Computed values

| crystal | symmetry | experimental value | functional | theoretical band gap [eV] |
|---|---|---|---|---|
| SiO₂ | I4/mmm | SiO2 (P3221): optical gap = 8.5 eV (the onset of absorption, not the exciton's peak, at 80 K, by optical absorption, on a single crystal) | r2SCAN | 6.4 |